| Compound | Symmetry | Method | Cell volume per atom [Å³ per atom] | experiment |
|---|---|---|---|---|
| Hf2Ru6C | Fm-3m | MACE-MPA-0 (machine-learned potential) | 14 | - |
| HfZrIr2Sb2 | P-42m, tetragonal | LDA | 21 | - |
| TaMo3Ru10Co2 | I4/mmm, tetragonal | PBEsol | 14 | - |
| Sr2Ga3 | Cmcm, orthorhombic | PBEsol | 27 | - |
| In4Bi3Sb | P-43m, cubic | r2SCAN | 38 | - |
| SrCuZn3 | Cmcm, orthorhombic | PBEsol | 19 | - |
| Hf5ZrS2Se10 | P1, triclinic | r2SCAN+D3(BJ) | 25 | - |
| MgZn2V2O8 | C2/m | HSE06 | 11 | - |
| La2AsSb | P4/mmm | r2SCAN | 33 | - |
| Ca4MgCdP2As2 | Cm, monoclinic | PBEsol | 24 | - |
| Zr6RuPt2Si6 | Immm | PET-OMAD-S (machine-learned potential) | 17 | - |
| PtSn4 | P4/nbm, tetragonal | r2SCAN | 24 | PtSn4 (Ccce): volume 23.39 Å³/atom (diffraction) |
| Ti2MnRh2AuAl2 | P-4m2, tetragonal | HSE06 | 14 | - |
| Ba2SO | Pnnm, orthorhombic | HSE06 | 27 | - |
| AgAl6 | C2/m, monoclinic | EAM (force field) | 17 | - |
| Zn2Ge2TeSe | Pm, monoclinic | PBEsol | 21 | - |